DFT results

Compound  Space group  System  Theory  Result  experimental value
Y2SiWO8  No. 82  +1.5% [001] uniaxial strain, lateral dimensions fixed  PBEsol  strain energy 1.678 meV atom⁻¹; applied uniaxial stress (σ > 0 for tension) 3.471 GPa  -
Mn2Zn2OF6  No. 227  -  r2SCAN  magnetic moment per atom 0.00 μB per atom  -
In6N5P  No. 156  -  PET-MAD-S 1.6 (machine-learned potential)  G_Hill 44.11 GPa; Hill-averaged Young's modulus 117.8 GPa; single-crystal elastic constant C11 180.4 GPa; single-crystal elastic constant C12 92.84 GPa; single-crystal elastic constant C13 82.08 GPa; single-crystal elastic constant C33 201.3 GPa  -
CdHgZn3Te5  No. 9  -  PET-OMAD-S (machine-learned potential)  G_Hill 18.21 GPa; Hill-averaged Young's modulus 48.09 GPa; maximum zone-centre vibrational frequency of the computational cell 184.7 1/cm; ΔE relative to the Cm ordered structure (33% unlike pairs) 0.111 meV atom⁻¹; ν_VRH 0.320; v_L (polycrystal) 3.317 km s⁻¹  -
LaH2F  No. 191  -  WC  single-crystal elastic constant C33 243.9 GPa; single-crystal elastic constant C44 0.75 GPa  -
Ti3VSi4  No. 6  under 20 GPa pressure  PBE  calculated VBM–CBM gap 0.00 eV  -
wurtzite InN  No. 186  -  MACE-MPA-0 (machine-learned potential)  bulk modulus 113 GPa  bulk modulus 140 GPa (wurtzite, X-ray)
Fe2CoNi2  No. 166  biaxial ε_∥ = -0.75%, (0001) plane  PBEsol  calculated VBM–CBM gap 0.00 eV  -
MgMnTe2  No. 8  +2.25% [001] uniaxial strain, lateral dimensions fixed  PBEsol  largest on-site spin moment 4.157 Bohr magnetons; strain energy 2.769 meV atom⁻¹; applied uniaxial stress (σ > 0 for tension) 1.295 GPa  -
MgGeO3  No. 99  -  revPBE+D3(BJ)  calculated VBM–CBM gap 1.47 eV  MgGeO3 (Pbca): optical gap 5.68 eV (polycrystal, 295 K, diffuse reflectance)
BaCaNb2O6  No. 123  -  WC  N(E) within ~0.2 eV of E_F 0.236 states/eV per atom  -
VRu2NbO8  Pm  -  PBEsol  electron spin polarization in an energy window around E_F 26.78 %; largest on-site spin moment 0.689 Bohr magnetons  -